compound	symmetry	case	theory	remark	mean atomic volume [Å3/atom]	expt.
In2GaP3	Cc, #9	-	SevenNet-0 (machine-learned potential)	-	24.3	-
Hf2TiMoN4	P4mm, #99	pressurized to 9 GPa	PET-OMAD-S (machine-learned potential)	-	10.3	-
cubic perovskite PbSnO3	Pm-3m, #221	-	PBE	-	14.4	PbSnO3 (Fd-3m): volume 15.39 Å³/atom (diffraction)
WMoO6	P21, #4	ε_biax = -1% in the (001) plane	r2SCAN	-	13.9	-
ZrGeO4	Cmmm, #65	-	SevenNet-0 (machine-learned potential)	-	11.5	ZrGeO4 (I41/a): volume 10.41 Å³/atom (diffraction)
CdZn9	Amm2, #38	ε_biax = -1.5% in the (001) plane	r2SCAN	-	15.0	-
InGaAl2Sb4	P-4m2	-	PET-MAD-S 1.6 (machine-learned potential)	-	30.7	-
EuZn2CSe	P3m1, #156	ε_biax = -1% in the (0001) plane	PBE	-	18.0	-
MgCo6Ge2Si4	P6/mmm, #191	-	PBE	-	12.3	-
CdMnSSe	R3m	-	MACE-MPA-0 (machine-learned potential)	not the ground state	20.8	-
Ag2InTaO5	P4mm	-	CHGNet 0.3.0 (machine-learned potential)	-	15.1	-
Zn2Hg2Se3Te	Pm	+1.2% uniaxial strain along [100]	PET-OMAD-S (machine-learned potential)	-	26.9	-
Ni3CuAl4	R-3m, #166	ε_biax = +1% in the (0001) plane	EAM (force field)	-	13.7	-
Li2AuGe	F-43m, #216	pressurized to 3 GPa	PET-OMat-S (machine-learned potential)	-	14.6	Li2AuGe (F-43m) at ambient pressure: volume 14.68 Å³/atom (diffraction)
AuAg9InSn	Pm, #6	-	vdW-DF-cx	-	18.0	-
TaNbN2	Pm, #6	ε_[100] = +2%, uniaxial	PBEsol	-	11.4	-
CsCl-type FeAl	-	-	PBEsol	-	11.5	volume 12.32 Å³/atom (diffraction)
Sr2HfTiO6	P4/m, #83	-	PBEsol	-	12.7	-
WZrS3Se	P3m1, #156	-	GFN1-xTB (tight binding)	doubtful: it relaxed to a cell whose proportions differ from the given one's by over 8%	19.6	-
2H-SiC	-	ε_biax = +0.8% in the (10-10) plane	PET-OMAD-S (machine-learned potential)	-	10.5	unstrained SiC (P63mc): volume 10.34 Å³/atom (diffraction)
LiGa	Fd-3m	-	PBE	-	15.3	volume 14.67 Å³/atom (diffraction)
Sr2TiSnO6	I4/m, #87	-	MACE-MPA-0 (machine-learned potential)	-	12.9	-
Hf2Ti3SiCN3	Imm2, #44	-	PET-OMAD-S (machine-learned potential)	-	12.7	-
magnesite (MgCO3)	R-3c, #167	-	SevenNet-0 (machine-learned potential)	-	9.6	volume 9.31 Å³/atom (diffraction)
spinel Si3N4	-	ε_biax = +0.5% in the (001) plane	CHGNet 0.3.0 (machine-learned potential)	-	8.5	unstrained Si3N4 (P63/m): volume 10.39 Å³/atom (200 K, diffraction)
Hf2SnGeO8	Immm, #71	ε_[100] = +1.2%, uniaxial	SevenNet-l3i5+D3(BJ) (machine-learned potential)	-	11.8	-
Hf4Sn2SiGeO16	P-4m2, #115	ε_[110] = +1.6%, uniaxial	SevenNet-l3i5 (machine-learned potential)	-	12.4	-
CdMnGeO4	Imma, #74	ε_biax = +1.2% in the (001) plane	MACE-MPA-0 (machine-learned potential)	-	12.8	-
Ga6BSi2	P-62m, #189	-	PBE	-	16.5	-
α-PbO2-type ZnF2	-	-	SevenNet-0 (machine-learned potential)	-	12.0	ZnF2 (P42/mnm): volume 11.56 Å³/atom (diffraction)
fluorite-type CoSi2	Fm-3m, #225	-	MACE-MPA-0 (machine-learned potential)	-	13.0	volume 12.87 Å³/atom (diffraction)
brannerite-type ZnV2O6	-	ε_[010] = -1.2%, uniaxial	LDA	-	10.4	unstrained ZnV2O6 (C2): volume 11.07 Å³/atom (diffraction)